1. Mn2Ni12AlCd in I4/mmm: MACE-MPA-0 (machine-learned potential) average volume per atom 11.8 Å³ per atom
2. ZrNbVGe6 in P2, no. 3: SG4 average volume per atom 15.9 Å³ per atom
3. BiInO3 in R3c, no. 161: DFT-HSE06 average volume per atom 14.6 Å³ per atom; vs experiment: BiInO3 (Pna21): volume 13.99 Å³/atom (diffraction)
4. CdSiPAs in Cc: DFT-PBEsol average volume per atom 22.3 Å³ per atom
5. LaZr2Ir2 in I4/mmm, no. 139: DFT-r2SCAN average volume per atom 22.8 Å³ per atom
6. LiO in C2/m, no. 12: SevenNet-0+D3(BJ) (machine-learned potential) average volume per atom 9.0 Å³ per atom; vs experiment: LiO (P63/mmc): volume 8.37 Å³/atom (diffraction)
7. In4AlP4As in I-4m2: PET-OMat-S (machine-learned potential) average volume per atom 25.8 Å³ per atom
8. AgZn2Ga in P4/mmm: MACE-MPA-0 (machine-learned potential) average volume per atom 16.4 Å³ per atom
9. Ba8Pd4TeS3 in C2/m, no. 12: DFT-HSE06 average volume per atom 35.3 Å³ per atom
10. CsO in Cmce: r²SCAN+D4 average volume per atom 26.0 Å³ per atom; vs experiment: CsO (Immm): volume 26.11 Å³/atom (diffraction)
11. Ru4TaNb3C6 in P1, no. 1: PET-OMat-S (machine-learned potential) average volume per atom 12.1 Å³ per atom
12. ScTiNi4Ga2 in Amm2, no. 38: DFT-PBEsol average volume per atom 13.4 Å³ per atom
13. TiNb2Co4Ge4 in Imm2, no. 44: DFT-r2SCAN average volume per atom 13.6 Å³ per atom
14. Co4Ni5 in I4/mmm, no. 139: DFT-PBEsol average volume per atom 10.4 Å³ per atom
15. NbSnS2Se2 in C2/m, no. 12: DFT (LDA) average volume per atom 20.8 Å³ per atom
16. TiPd4 in I4/m, no. 87: PET-OMAD-S (machine-learned potential) average volume per atom 14.6 Å³ per atom
17. YAuAgAl in F-43m, no. 216: DFT-PBEsol average volume per atom 19.0 Å³ per atom
18. TaNbSbO7F in Amm2, no. 38: DFT-HSE06 average volume per atom 11.9 Å³ per atom
19. Ti2VSn in P4/mmm, no. 123: PET-OMat-S (machine-learned potential) average volume per atom 17.2 Å³ per atom
20. ScAgSe2 in P212121: DFT (LDA) average volume per atom 20.5 Å³ per atom
21. Ti3Fe2Ga in P4/mmm, no. 123: DFT-PBEsol average volume per atom 13.3 Å³ per atom
22. Ti3Ru4Al in I4/mmm: DFT-PBEsol average volume per atom 13.9 Å³ per atom
23. V4MoSn in Amm2, no. 38: DFT-PBEsol average volume per atom 14.5 Å³ per atom
24. BaSnBi2 in Cmcm, no. 63: MACE-MPA-0 (machine-learned potential) average volume per atom 36.0 Å³ per atom